Calculated properties

SevenNet-l3i5 (machine-learned potential) run on Sr2Cu3O4Br2 (space group I4/mmm), -1% uniaxial strain along [001] finished: volume = 18.9 Å³/atom [measured: unstrained Sr2Cu3O4Br2 (I4/mmm): volume = 18.22 Å³/atom (diffraction)]
revPBE run on rhombohedral bismuth ferrite (remark: not the ground state; doubtful) finished: volume = 13.5 Å³/atom [measured: volume = 12.46 Å³/atom (298 K, diffraction)]
SevenNet-0 (machine-learned potential) run on Sn3GeSi2N8 (space group Pm), uniaxial strain ∥ [001]: +1% finished: volume = 14.0 Å³/atom
TPSS run on rutile germanium dioxide, pressure: 9 GPa finished: volume = 9.4 Å³/atom [measured: GeO2 (P42/mnm) at ambient pressure: volume = 9.21 Å³/atom (diffraction)]
DFT (LDA) run on delta′-niobium nitride, starting from the NiAs-type structure finished: volume = 10.7 Å³/atom [measured: volume = 10.55 Å³/atom (diffraction)]
RPBE run on InAlAsBi (space group Pmm2) finished: volume = 32.4 Å³/atom
DFT-PBE run on La2O2Te (lanthanum oxytelluride) (space group I4/mmm) finished: volume = 22.6 Å³/atom [measured: volume = 22.13 Å³/atom (diffraction)]
WC run on alpha-AuTi3 (space group Pm-3m) finished: volume = 16.3 Å³/atom [measured: volume = 17.83 Å³/atom (diffraction)]
DFT-PBE run on Pb4SnS4Se (space group R3m), (11-20)-plane biaxial strain: -0.8% finished: volume = 27.0 Å³/atom
PET-OMat-S (machine-learned potential) run on Cr2MnPt3Ni2 (space group Cmmm) (remark: not the ground state) finished: volume = 13.5 Å³/atom
DFT-PBE run on Nb5Ga13 (space group Cmmm), -3% uniaxial strain along [001] finished: volume = 16.1 Å³/atom [measured: unstrained Nb5Ga13 (Cmmm): volume = 15.99 Å³/atom (diffraction)]
DFT-PBE run on Mg2Sn3O5 (space group R3m) finished: volume = 16.6 Å³/atom
GFN1-xTB (tight binding) run on h-boron nitride (space group P63/mmc), (0001)-plane biaxial strain: -1% finished: volume = 9.0 Å³/atom [measured: unstrained BN (P63/mmc): volume = 9.04 Å³/atom (diffraction)]
GFN1-xTB (tight binding) run on GaAs (gallium arsenide) (space group P63/mmc), pressure: 4 GPa finished: volume = 18.7 Å³/atom [measured: GaAs (F-43m) at ambient pressure: volume = 22.59 Å³/atom (diffraction)]
PBE+D3(BJ) run on LiInBr2I2 (space group P2/m), (100)-plane biaxial strain: -1% finished: volume = 30.3 Å³/atom
vdW-DF-cx run on Pt3TeSSe4 (space group Cm) finished: volume = 21.1 Å³/atom